First-principles data

LDA gives a two-dimensional structure of SbS2 (C2/m, no. 12) (4 layers) an ionization energy of 4.86 eV. LDA gives the (100) surface plane of ZrTa2C (Cmmm, no. 65) (9.6 Å film) a work function of 4.16 eV. PBEsol gives the (111) surface plane of Fe3Sn (Pm-3m, no. 221) (8.6 Å film) a mean distance to the nearest neighbour of 2.511 Å, a distance between the film's outermost nuclei of 7.200 Å and a shortest distance between two atoms of 2.404 Å. r2SCAN+D3(BJ)-ATM gives S on the O site (S(O)) (next to 2 Sn and 2 Zn) in Zn4HfSnO8 (P2/m, no. 10) (1 in 16) a theoretical widest gap near the Fermi level of 2.019 eV and a theoretical gap between filled and empty levels of 2.019 eV. HSE06 gives 9R perovskite barium metasilicate a formation energy of -2.88 eV/atom. When BaSiO3 (P212121) is measured, the formation enthalpy is -1623.6 kJ/mol (298 K). AM05 gives the (110) surface plane of Hf2CN (P4/nmm, no. 129) (9.1 Å film) (remark: doubtful: it includes the strain energy of another functional's geometry) a surface energy of 1.80 J/m2. HISS gives the (11-20) surface plane of YAgOSe (R-3m, no. 166) (5.9 Å film) (remark: doubtful: it includes the strain energy of another functional's geometry) a surface energy of 0.66 J/m2. GFN1-xTB (tight binding) predicts that SnGe2Si5 (I-42m, no. 121) has a theoretical gap between filled and empty levels of 0.120 eV. r2SCAN gives the (010) surface plane of PbSnSSe (Cm, no. 8) (6.3 Å film) a surface energy of 0.39 J/m2. PBEsol gives a neutral As interstitial (As(i)) in Ti3C2As (P63/mmc, no. 194) (48-atom cell) a density of states within about 0.4 eV of the Fermi level of 0.389 states/eV per atom. HSE12 predicts that BaV3O8 (P21/m, no. 11) (remark: doubtful) has a theoretical widest gap near the Fermi level of 3.537 eV. r2SCAN+rVV10 predicts that the neutral Fe vacancy (V(Fe)) (site 2 of 5) in Fe7NiB4 (Amm2, no. 38) (36-atom cell, from the pure elements) (remark: doubtful: it includes the strain energy of another functional's geometry) has a formation energy of 2.24 eV. HSE06 predicts that the (010) surface plane of TiV4Cr (C2/m, no. 12) (6.2 Å film) has a theoretical band gap of 0.00 eV. r2SCAN predicts that As on the Te site (As(Te)) in Cu2ZrSSeTe (P-1, no. 2) (1 in 4) has a lattice constant a of 3.896 Å, a lattice constant b of 7.031 Å, a lattice constant c of 9.956 Å, a mean distance from the doped site to its 3 nearest neighbours of 2.465 Å and a change in volume per atom of -3.896 %. LDA gives Pb substituting for Si in CdI2-type SiS2 (P-3m1) (1 in 9) (remark: doubtful: it includes the strain energy of another functional's geometry) a substitution energy of 3.06 eV. N12 gives neutral Se on the Cu site (Se(Cu)) in CuGePSe (R3m, no. 160) (28-atom cell, from the pure elements) (remark: doubtful: it includes the strain energy of another functional's geometry) a formation energy of 2.28 eV. PBEsol predicts that Br on the Se site (Br(Se)) (next to 1 Cd and 3 Hg) in Cd2Hg3ZnSe6 (P3m1, no. 156) (1 in 24) has a theoretical gap between filled and empty levels of 0.000 eV. PBEsol predicts that a thin (100)-oriented layer of TaCo2Ni (about 9 Å thick, with Ir for the outermost Co) has a mean distance to the nearest neighbour of 2.496 Å, a height between the outermost atoms of 7.399 Å and a distance from a replaced site to the nearest atom of the rest of the film of 2.524 Å. HSE06 predicts that K4AuCuP2 (C2/m, no. 12) has a volume of 27.4 Å³/atom. PET-OMat-S (machine-learned potential) gives the (001) surface plane of Au2Al (Pnma, no. 62) (13.3 Å film) a surface energy of 0.95 J/m2. HSE06 gives γ-trititanium pentaoxide a density of states within about 0.4 eV of the Fermi level of 0.273 states/eV per atom. TASK predicts that a two-dimensional structure of InAlSe3 (R3m, no. 160) (2 layers) (remark: doubtful) has a mean electron effective mass of 0.47 m_e. HSE06 gives a neutral Au vacancy (next to 8 Ag and 4 Sn) in Au3Ag4Sn2 (C2/m) (36-atom cell, from the pure elements) (remark: doubtful: it includes the strain energy of another functional's geometry) a formation energy of 0.57 eV. rev-vdW-DF2 predicts that Ta on the Ca site (Ta(Ca)) in CaPd2Ga3 (P6/mmm, no. 191) (1 in 6) (remark: doubtful: it includes the strain energy of another functional's geometry) has a substitution energy of 2.25 eV. r2SCAN0 gives Pb on the Sn site (Pb(Sn)) in Ba2ZrSnO6 (Fm-3m, no. 225) (1 in 4) a theoretical widest gap near the Fermi level of 5.512 eV and a theoretical gap between filled and empty levels of 5.512 eV. Experimentally, undoped BaZr0.5Sn0.5O3 (alloy, Pm-3m) has a band gap of 4.2 eV (UV-vis diffuse reflectance at room temperature). AM05 gives PbGeGa2F10 (C2, no. 5) (remark: doubtful) a hole mass (harmonic mean over directions) of 5.115 m_e. r2SCAN gives AlGeTe3 (P-31m, no. 162) (remark: doubtful: it includes the strain energy of another functional's geometry) a formation energy of -0.30 eV/atom. HSE06 predicts that Ga4AlAsSb4 (Cm) has a formation energy of -0.29 eV/atom. r2SCAN gives the (001) surface of Mg8In3 (C2/m) (11.1 Å film) a surface energy of 0.73 J/m2. HSE06 gives a neutral O interstitial defect (O(i)) in Ba2Au3 (R-3m, no. 166) (35-atom cell) a density of states within about 0.4 eV of the Fermi level of 0.424 states/eV per atom. PBEsol gives the (001) surface plane of Ra2AuO3 (Immm, no. 71) (13.4 Å film) a work function of 1.49 eV. TPSS predicts that Nb3HfO8 (Pmmm, no. 47) has a density of states within about 0.4 eV of the Fermi level of 0.444 states/eV per atom.